First-principles data

We ran r2SCAN on a sheet of Zr8S12TeSe3 and found that its ionization potential is 6.0 eV.
We ran r2SCAN+rVV10 on an atomically thin sheet of Sn3SSe5 [Cm, no. 8] (2 layers thick) (remark: doubtful) and found that its electron affinity (EA) is 5.2 eV.
When a (10-10)-cut slab of ZnO (about 11 Å thick, with copper in place of the outermost zinc) is calculated with PBE, the magnetic moment is 0.1 Bohr magnetons per atom.
When Hf4TiCrC2N4 [Amm2] is calculated with PET-OMat-S (machine-learned potential), the ΔHf is -1.3 eV per atom.
We ran GFN1-xTB (tight binding) on Nb at the Mo position in TiMoS4 [P-6m2, no. 187] (1 out of 4) and found that its average DOS within approximately ±0.4 eV of the Fermi level is 0.691 states/eV per atom.
When an atomically thin sheet of ZrSSe [C2/m, no. 12] (2 layers thick) is calculated with LDA, the ionization potential is 6.1 eV.
When CoAgAl2 [P4/mmm] is calculated with PBEsol, the average DOS within approximately ±0.2 eV of the Fermi level is 0.331 states/eV per atom, the Fermi-surface average of vF is 5.896 10⁵ m/s, the spin polarization near EF is 3.46 % and the highest spin magnetic moment among all atomic sites is 0.546 Bohr magnetons.
When an atomically thin sheet of ordered SnS1.75Se0.25 [Cm, no. 8] (2 layers thick) is calculated with PBE+D3(BJ), the calculated band gap Eg is 1.1 eV.
When the (11-20) surface of ferroelectric LiTaO3 [R3c] (7.7 Å film) is calculated with PBEsol, the calculated band gap Eg is 3.1 eV. Experimentally, bulk LiTaO3 (R3c) has a band gap of 4.71 eV (UV absorption edge).
We ran r2SCAN on a neutral Ge-site vacancy (site 2 of 3) in GeC [Imm2, no. 44] (30 atoms per supercell) and found that its average nearest-neighbor outward relaxation at the defect site is 0.258 Å and its displacement d_max of the most displaced host atom is 0.262 Å.
We ran PBEsol on MnFe2Pd3Ni6 [Pm, no. 6] and found that its average DOS within approximately ±0.4 eV of the Fermi level is 0.780 states/eV per atom, its spin polarization near EF is -40.06 % and its highest spin magnetic moment among all atomic sites is 3.442 Bohr magnetons.
When Se [P3121] is calculated with PET-MAD-S 1.6+D3(BJ) (machine-learned potential) (remark: doubtful: it relaxed to a cell whose proportions differ from the given one's by over 8%), the volume is 28 Å^3/atom. In experiments on Se (P3121), the volume is 27.26 Å³/atom (diffraction).
When the α-Ge (311) surface (8.7 Å layer with hydrogen surface passivation) is calculated with HSE06, the electron affinity (EA) is 3.4 eV.
When the ordered Mg0.5Zn0.5O (010) surface [Pmc2_1, no. 26] (16.8 Å thick film) is calculated with r2SCAN+rVV10, the γ_surf is 1.6 J/m^2.
We ran r2SCAN on the (101) surface of SrCu2As2 [I4/mmm] (7.7 Å film) and found that its vacuum work function is 4.8 eV.
We ran LDA on a neutral Sb-on-Se antisite (site 5 of 7) in GeBi3SbSe7 [P3m1] (36-atom cell) and found that its calculated largest Eg near the Fermi energy is 0.283 eV and its calculated energy of the lowest unoccupied state relative to the highest occupied state is 0.000 eV.
When the Al3PAs2 (11-20) surface [P3m1, no. 156] (9.9 Å thick film) is calculated with PBEsol, the γ_surf is 0.9 J/m^2.
When In substituting for Sn in Heusler TiFe2Sn [Fm-3m] (1 in 8) is calculated with PBEsol, the average DOS within approximately ±0.4 eV of the Fermi level is 0.434 states/eV per atom.
We ran HSE06@PBE on the NaBiSe2 (11-20) surface [R3m, no. 160] (4.9 Å thick film) and found that its electron affinity (EA) is 3.8 eV.
When the (001) surface of Ti4VCN4 [Immm] (7.4 Å film) is calculated with PBEsol, the vacuum work function is 3.3 eV.
When the Nb2O5 (010) surface [Pmmn, no. 59] (19.3 Å thick film) is calculated with PW91, the electron affinity (EA) is 4.9 eV. In experiments on Nb2O5 (phase not stated), the electron affinity is 4.25 eV.
We ran TPSS on a neutral Hf-site vacancy in ordered Hf0.5Zr0.5Se2 [I-4m2, no. 119] (30 atoms per supercell) (remark: doubtful) and found that its M_tot per cell is 0.004 Bohr magnetons.
We ran PBE on the ZrN (10-10) surface [P6_3/mmc, no. 194] (11.0 Å thick film) and found that its vacuum work function is 3.3 eV. In experiments on ZrN (Fm-3m), the work function is 3.9 eV.
When the neutral Ti self-interstitial in Bi2Ti4O11 [C2/m, no. 12] (34 atoms per supercell) is calculated with PBE (remark: doubtful: the moment doesn't fit the electron count, so bands are partly filled on this k-mesh), the M_tot per cell is 1.455 Bohr magnetons and the highest spin magnetic moment among all atomic sites is 0.268 Bohr magnetons.